PBE run on HfNbTi₂Si₄ in Pmm2, #25 finished: longest distance from Ti to its first shell of neighbours = 3.093 Å
PBE+U run on Rb₂CoSi₂O₆ in C222₁, #20 finished: largest spin moment on one atom = 2.700 μB
SevenNet-l3i5 (machine-learned potential) run on TaNbCN in P3m1, #156 finished: energy relative to the Imm2 order = -0.226 meV/atom
PBE run on beta-Li₃Sb finished: computed band gap = 0.72 eV [measured: band gap 1.25 eV (β)]
CHGNet 0.3.0 (machine-learned potential) run on InF₃ in R3̄c, #167 finished: volume = 15.2 Å³ per atom [measured: volume 15.19 Å³/atom (diffraction)]
PBE run on alpha-Si₃N₄, +2.4% (0001) biaxial strain finished: strain normal to the (0001) plane = -1.215 %
r²SCAN run on In2Al8P5Sb5 in Cm, +3% uniaxial strain along [010] finished: volume = 25.9 Å³ per atom
PET-OMat-S (machine-learned potential) run on Sr₃Tc₂O₈ in R3̄m, #166 (remark: without LO-TO splitting) finished: top optical phonon = 812 cm⁻¹